Computed values

GaCa$_{2}$SbO$_{6}$ [I4/m] was studied in MACE-MPA-0 (machine-learned potential), where its highest zone-centre vibration of the computed cell equals 741.4 cm⁻¹.

ruthenium(IV) sulfide [P4$_{2}$/mnm] was studied in LDA, where its energy of formation equals -0.48 eV/atom. Experimentally, RuS2 (Pa-3) has a formation enthalpy of -47 kcal/mol (298 K).

Within HSE06, MgCd2HgSSe3 [Pm] is found to have a mean distance from Cd to its 4 nearest neighbours of 2.630 Å and a mean distance from Mg to its 4 nearest neighbours of 2.563 Å.

CaSWO6 [P3] was studied in HSE06, where its elastic constant C33 equals 64.77 GPa, its elastic constant C44 equals 24.52 GPa, its Poisson's ratio (Hill average) equals 0.301, its longitudinal speed of sound in a polycrystal equals 4.283 km/s, its transverse speed of sound in a polycrystal equals 2.285 km/s and its elastic Debye temperature equals 317.2 K.

VLi$_{5}$O$_{5}$ [C2/m] was studied in rev-vdW-DF2 (remark: doubtful), where its mean electron mass equals 1.25 m_e.

Sb2Sc2Se3STe2 [Cm] was studied in AK13, where its mean electron mass equals 0.73 m_e.

Cd$_{4}$S$_{2}$SeTe [Cm] was studied in r2SCAN, where its hole mass (harmonic mean over directions) equals 0.336 m_e, its shear modulus (Hill average) equals 15.10 GPa, its Young's modulus (Hill average) equals 41.23 GPa, its Poisson's ratio (Hill average) equals 0.365 and its longitudinal speed of sound in a polycrystal equals 3.685 km/s.

SiGeO$_{4}$ [Cc] (+1.6% (001) biaxial strain) was studied in rigid-ion Morse (force field) (remark: doubtful), where its volume equals 19.2 Å³/atom.

AlB$_{2}$N$_{3}$ [P3m1] was studied in PBEsol on HSE06 bands + spin-orbit coupling, where its electron mobility at 300 K (mean over directions) equals 349.2 cm²/(V s), its electron mobility at 300 K (in the basal plane) equals 293.9 cm²/(V s), its electron mobility at 300 K (along c) equals 459.8 cm²/(V s), its electron mobility at 300 K (along the stress) equals 293.9 cm²/(V s), its electron mobility at 300 K (across the stress, on average) equals 376.9 cm²/(V s) and its hole mobility at 300 K (mean over directions) equals 40.72 cm²/(V s).

Within SOGGA, cesium triiodogermanate [R3m] is found to have a computed band gap of 0.17 eV. When it is measured, the band gap is 1.51 eV (20 K, band-edge photoluminescence peak).

Within vdW-DF-cx, magnesium germanium diarsenide [Pna2$_{1}$] is found to have a computed band gap of 0.63 eV.

ZrZnCu$_{2}$Se$_{4}$ [I-42m] was studied in r2SCAN (remark: doubtful), where its mean electronic relative permittivity equals 8.949 and its long-wavelength refractive index (mean over directions) equals 2.991.

Within PBEsol, ReK$_{2}$RbO$_{4}$ [I-4] (+1.6% (001) biaxial strain) is found to have a volume of 19.3 Å³/atom.

Within r2SCAN, SnSi7Ge2 [Cm] is found to have a mean electron mass of 0.26 m_e.

KNa2VO4 [I-42m] (at 5 GPa) was studied in PBEsol (remark: without LO-TO splitting), where its top optical phonon equals 834 cm-1.

Within r2SCAN, NbSi$_{4}$C$_{5}$ [I-4] is found to have a density of states within about 0.2 eV of the Fermi level of 0.350 states/eV per atom.